DFT results

Ba2OTe (P4/nmm), +3% shear strain between [001] and [100]
functional: GGA-PBEsol
calculated smallest direct gap: 1.684 eV
experiment: unstrained Ba2OTe (P4/nmm): optical gap = 3.0 eV (approximate value)

GaAlAsSb (Pmm2)
functional: GAM
calculated band gap: 0.2 eV

TiCuB (Cmcm), -2.25% biaxial strain in the (001) plane
functional: DFT-LDA
volume: 10 Å³/atom

zirconium disulphide (ZrS2) (P6_3mc)
functional: r2SCAN+rVV10
remark: without LO-TO splitting
highest zone-center phonon frequency: 352 cm-1
experiment: ZrS2 (1T trigonal (phase I), P-3m1): highest zone-centre phonon = 332.7 cm⁻¹ (powder, Raman scattering)

YSc2InN4 (Pmm2)
functional: SevenNet-0 (machine-learned potential)
remark: without LO-TO splitting
highest zone-center phonon frequency: 593 cm-1

dizinc titanate (Zn2TiO4) (Imma)
functional: PBEsol+U
volume: 11 Å³/atom
experiment: Zn2TiO4 (P4322): volume = 10.81 Å³/atom (diffraction)

Sc6SiGeC2 (Fm-3m), +1.6% biaxial strain in the (001) plane
functional: SCAN
density of states within about 0.2 eV of the Fermi level: 0.468 states/eV per atom

PbCaS2 (R-3m)
functional: LDA (VWN)
hole mass (harmonic mean over directions): 0.324 m_e